DFT results

Crystal & Symmetry & Case & Method & Remark & Result & measured \\
\hline
SrBaH4 & P4/mmm, #123 & (101) surface, film thickness 14.1 Å & r²SCAN & - & E_vac − E_CBM 2.7 eV & - \\
NiCu & - & (11-20) film, film thickness ~7 Å, {110}-oriented with respect to the parent cubic axes & r²SCAN & - & workfunction 4.3 eV & - \\
alpha-cristobalite SiO2 & - & (100) surface, film thickness 5.1 Å & HSE06@PBE & - & calculated energy gap 7.5 eV & bulk SiO2 (quartz, P3121): band gap 9.0 eV (approximate) \\
B1 LiH & - & - & MACE-MPA-0 (machine-learned potential) & - & ΔHf -0.5 eV atom⁻¹ & formation enthalpy -21.666 kcal/mol (298 K, reaction calorimetry with water) \\
CuRh2Se4 & Fd-3m, #227 & arsenic at the selenium position (As_{Se}), 3.12% As substitution & GGA-PBEsol & - & DOS near EF (about ±0.4 eV) 0.380 states/eV per atom & - \\
monoclinic Ag2CO3 & - & (001) surface, film thickness 14.8 Å & GGA-PBEsol & - & valence band maximum below the vacuum level 6.2 eV & - \\
Mo & - & (111) surface, film thickness 7.2 Å & SCAN & - & workfunction 4.1 eV & work function 4.36 eV (bcc, single crystal, (111) face) \\
Pt2Al3 & P-3m1 & - & LDA & - & DOS near EF (about ±0.4 eV) 0.189 states/eV per atom & - \\
VCoSi & F-43m, #216 & - & PET-OMat-S (machine-learned potential) & - & volume per atom 13 Å^3/atom & VCoSi (Pnma): volume 12.23 Å³/atom (293 K, diffraction) \\
delafossite CuInO2 & - & (11-20) surface, film thickness 5.0 Å & PET-MAD-S 1.6 (machine-learned potential) & - & surface energy 1.1 J m⁻² & - \\
rhombohedral Bi2Se3 & R-3m, #166 & - & r2SCAN+D3(BJ) & - & cell parameter a 4.144 Å; lattice parameter c 29.26 Å; mass per unit volume 7.498 g/cm³; mean NN distance 2.896 Å; average interlayer distance d 9.754 Å & a = 4.143, c = 28.676 Å (tetradymite, 298 K), density 7.27 g/cm³ (solid at its melting point) \\
TiPtGe2 & Pmn21, #31 & (100) surface, film thickness 3.7 Å & PET-MAD-S 1.6 (machine-learned potential) & - & surface energy 1.2 J m⁻² & - \\
TiCrCl6 & C2, #5 & sheet, layer number N = 1 & LDA & - & workfunction 5.4 eV & - \\
Hf2Zr3N5 & R-3m, #166 & oxygen at the nitrogen position (O_{N}) (site 3 of 3), 20% O substitution & GGA-PBEsol & - & DOS near EF (about ±0.4 eV) 0.332 states/eV per atom & - \\
thortveitite-type In2Si2O7 & - & (110) surface, film thickness 10.5 Å & GGA-PBE & - & calculated direct gap Eg,dir 2.245 eV & - \\
ferroelectric NaNO2 & - & - & GGA-PBE & - & calculated energy gap 2.5 eV & optical gap 3.14 eV (293 K) \\
GaAl4As5 & Imm2, #44 & - & GGA-PBEsol & - & lowest zone-center optical phonon frequency (negative if imaginary) 67.53 cm⁻¹; average ε∞ 10.27 & - \\
CrSi & P63/mmc, #194 & (11-20) surface, film thickness 8.3 Å & LDA & doubtful & DOS near EF (about ±0.2 eV) 0.782 states/eV per atom; DOS spin polarization near EF 9.11 % & - \\
Ca2NCl & P-3m1, #164 & (11-20) surface, film thickness 3.6 Å & GGA-PBEsol & - & surface energy 0.8 J m⁻² & - \\
NaLiTaNbO6 & R3, #146 & - & LDA & - & elastic constant C33 245.7 GPa; elastic constant C44 74.04 GPa; maximum phonon frequency at Γ (simulation cell) 930.5 cm⁻¹; ΔE_mix vs. R3 NaLiTa2O6 and R3 NaLiNb2O6 1.123 meV/atom; VRH Poisson's ratio 0.255; polycrystalline longitudinal elastic wave velocity vl 6.293 km s⁻¹ & - \\
InGaSb2 & P-4m2, #115 & germanium at the indium position (Ge_{In}), 25% Ge substitution & LAK & - & calculated occupied-unoccupied gap 0.000 eV & - \\
NaTlSb2Te4 & P-1, #2 & neutral thallium antisite on the tellurium site (Tl_{Te}) (next to 2 Na, 3 Sb and 1 Tl), 32-atom supercell, elemental reference states & GGA-PBEsol & doubtful & ΔEf 1.8 eV & - \\
NaOH & Pbcm, #57 & - & GGA-PBEsol & - & cell parameter a 3.082 Å; length of lattice vector b 5.983 Å; lattice parameter c 6.190 Å & - \\
zinc-blende BP & F-43m, #216 & neutral boron vacancy (V_{B}), supercell of 54 atoms & PBE+D3(BJ) & doubtful & net μ_spin per cell 0.081 Bohr magnetons; maximum local spin moment 0.005 Bohr magnetons & - \\